Calculations on a sheet of InSe with HSE03 yield a calculated band-gap energy of 2.20 eV. Calculations on a 2D form of MoSeTe with r²SCAN yield a calculated band-gap energy of 1.34 eV. With LAK, we obtain for Fe6LiSi4 (R-3m, #166) a calculated band-gap energy of 0.00 eV. Calculations on the (010) surface of TaWMo (Amm2) (6.8 Å film) with WC yield a calculated band-gap energy of 0.00 eV. Calculations on CHf3N2 (Immm, #71) with r2SCAN+SOC yield a calculated band-gap energy of 0.00 eV. Calculations on In2N4ScY (Pmm2, #25) with DFT-LDA yield a calculated band-gap energy of 1.39 eV. Calculations on Br3CsGe (I4/mcm, #140) with HSE06@PBE yield a calculated band-gap energy of 1.30 eV. With GGA-PBE, we obtain for a 2D form of STeW (P63mc, #186) (2-layer slab) (remark: doubtful: the gap is so narrow that the bands may be crossed or inverted) a calculated band-gap energy of 0.09 eV. With HSE06@PBE, we obtain for SnCSi22 (Amm2) a calculated band-gap energy of 0.92 eV. Calculations on a (0001)-oriented alpha-quartz O2Si surface (t_film = 7.4 Å) with GGA-PBE yield a calculated band-gap energy of 3.48 eV. Measurements on bulk O2Si (quartz, P3121) find a band gap of 9.0 eV (approximate). Calculations on cubic CaO3Ru (Pm-3m, #221) with r²SCAN yield a calculated band-gap energy of 0.00 eV. In experiments on CaO3Ru (Pnma), the band gap is 0 eV (a metal, no gap). Calculations on a (11-20)-oriented ordered Ge0.25Si0.75 surface (R3m, #160) (H-terminated 5.8 Å slab) with HSE06@PBE yield a calculated band-gap energy of 2.14 eV. With PBE+D3, we obtain for Ba2H3NO6 (P-62m, #189) a calculated band-gap energy of 2.53 eV. Calculations on Ga4Al2As3P3 (P1) with HSE06@PBE yield a calculated band-gap energy of 2.03 eV. With vdW-DF-cx, we obtain for diamond-cubic Ge (Fd-3m) a calculated band-gap energy of 0.00 eV. With r²SCAN, we obtain for Cu3GaIn2S3Se3 (P31m, #157) a calculated band-gap energy of 0.00 eV. Calculations on Br2I4Rb2Sn (Imm2, #44) with GGA-PBE yield a calculated band-gap energy of 0.41 eV. With GGA-PBE, we obtain for a (001)-oriented diamond cubic Si surface (Fd-3m, #227) (H-terminated 6.8 Å slab) a calculated band-gap energy of 1.70 eV. As measured, bulk Si (cubic, Fd-3m) has a band gap of 1.12 eV (298 K). With HSE06@PBE, we obtain for a (11-20)-oriented K4PdPt surface (R-3m, #166) (t_film = 5.4 Å) a calculated band-gap energy of 1.23 eV. With GGA-PBEsol, we obtain for ScInN2 (P3m1) a calculated band-gap energy of 1.47 eV. With DFT-LDA, we obtain for a (11-20)-oriented AgCuSiSr surface (R3m, #160) (t_film = 8.4 Å) a calculated band-gap energy of 0.00 eV. Calculations on a 2D form of beta-GaS (P63/mmc, #194) (1-layer) with r²SCAN yield a calculated band-gap energy of 2.84 eV. Experiment gives GaS (hexagonal layered, P63/mmc) an optical gap of 3.02 eV (few layers, film, 2 layers, UV-visible absorption spectroscopy). With r²SCAN, we obtain for cubic BaO3Sn a calculated band-gap energy of 0.98 eV. As measured, it has a band gap of 3.0 eV. With r2SCAN+rVV10, we obtain for a 2D form of PtS3Se3Sn2 (Cm, #8) (2-layer slab) a calculated band-gap energy of 1.19 eV.